Simulation summary

Within EAM (force field), η2-AlCu (100) in C2/m, No. 12 (thickness t = 5.9 Å) is found to have a surface energy of 1.54 J/m2.
A 2D sheet of CdMgCl4 in C2/m, No. 12 (5 ML) was studied in PBE+D3(BJ) (remark: doubtful), where its hole mass (harmonic mean over directions) equals 1.796 m_e.
In experiments on SnS2 (P-3m1), the band gap is 2.1 eV (n-type). Within revPBE+D3(BJ), berndtite (SnS2) in P-3m1, No. 164 is found to have a theoretical band gap of 0.82 eV.
In2Ga3P2As3 in Imm2 was studied in PET-OMat-S (machine-learned potential), where its volume equals 24.8 Å³/atom.
Within r²SCAN, Li2BaSrB6S12 in P1, No. 1 is found to have a mean electron mass of 1.61 m_e.
Pt3NiSi4 in Cm, No. 8 was studied in PBEsol, where its volume equals 14.1 Å³/atom.
In the lab, MgTi2O5 (Cmcm) shows a formation enthalpy of -2508 kJ/mol (powder, 298 K, quoted from thermochemical tables). karrooite (MgTi2O5) was studied in PBEsol (remark: doubtful: it includes the strain energy of another functional's geometry), where its energy of formation equals -3.09 eV/atom.
Within LDA, InGaO3 in Pna2_1, No. 33 (remark: doubtful: it includes the strain energy of another functional's geometry) is found to have an energy of mixing from In2O3 and Ga2O3 in the Pbcn structure of -2.437 meV/atom.
CsRbO2 in Imm2, No. 44 was studied in PBEsol, where its bulk modulus equals 27 GPa.
Experimentally, SiO2 (P43212) has a volume of 14.40 Å³/atom (338 K, diffraction). low cristobalite (SiO2) was studied in non-SCC DFTB (tight binding), where its volume equals 13.5 Å³/atom.
In experiments on the (110) surface of Au (Fm-3m), the work function is 5.37 eV (fcc, (110) face). Within PBEsol+D3(BJ), fcc Au (110) (thickness t = 8.7 Å) is found to have a work function of 5.09 eV.
Within r²SCAN, zircon-type YAsO4 (110) in I4_1/amd, No. 141 (thickness t = 5.0 Å) is found to have an electron affinity of 3.64 eV.